TiAl2 intermetallic in I41/amd / PET-OMAD-S (machine-learned potential) / V/N: 16 Å3/atom; vs experiment: TiAl2 (Cmmm): volume = 16.09 Å³/atom (diffraction)
indium mononitride in P42/mnm, biaxial ε∥ = -0.5%, (001) plane / PET-OMat-S (machine-learned potential) / V/N: 17 Å3/atom; vs experiment: unstrained InN (P63mc): volume = 15.39 Å³/atom (diffraction)
TiAl7 intermetallic in Fm-3m, biaxial ε∥ = -1%, (001) plane / PET-OMat-S (machine-learned potential) / V/N: 16 Å3/atom
C9H7P3 in P-1, biaxial ε∥ = +1%, (001) plane / rVV10 / V/N: 13 Å3/atom
Cd2CaAsSb in P3m1 / optPBE-vdW / V/N: 27 Å3/atom
hafnium platinum germanide (Hf4Pt7Ge6) in Im-3m, under an applied pressure of 2.5 GPa / PET-OMat-S (machine-learned potential) / V/N: 17 Å3/atom
Ti2ZnGa3 intermetallic in Cmmm, -1% [100] uniaxial strain / DFT (PBEsol) / V/N: 15 Å3/atom
GdSb2O4Cl in P4/mmm / DFT (PBEsol) / V/N: 15 Å3/atom
Ta3Ni4 intermetallic in I4/mmm, biaxial ε∥ = +0.8%, (110) plane / DFT (PBEsol) / V/N: 14 Å3/atom
Ir4Zn3In3 intermetallic in P2/m / DFT (PBEsol) / V/N: 17 Å3/atom
Hf4Ag3PdCu4 intermetallic in Cmmm / DFT (PBEsol) / V/N: 16 Å3/atom
ordered Hf0.5Ti0.5Tl2Al3 in I-42m / r2SCAN meta-GGA / V/N: 21 Å3/atom